crystal, space group, observed, method, remark, cell volume per atom [Å^3/atom]
trigonal HgPd2Cu3, P-3m1, -, PET-OMat-S (machine-learned potential), -, 15
scheelite LuNbO4, -, -, SevenNet-l3i5 (machine-learned potential), -, 12
rhombohedral Co2GaBiO6, R3, -, HSE, not the ground state, 11
monoclinic Al2Se3, Cm, Al2Se3 (Cc): volume = 24.63 Å³/atom (diffraction), r²SCAN+D3(BJ), -, 23
trigonal Cu2Ga2Al, P-3m1, -, PET-OMat-S (machine-learned potential), -, 15
orthorhombic Sc3Y2N5, Immm, -, r²SCAN, -, 13
tetragonal Al2Se5, I4/m, -, LDA, -, 23
monoclinic Ca4TeSI2, P2/m, -, LDA, -, 28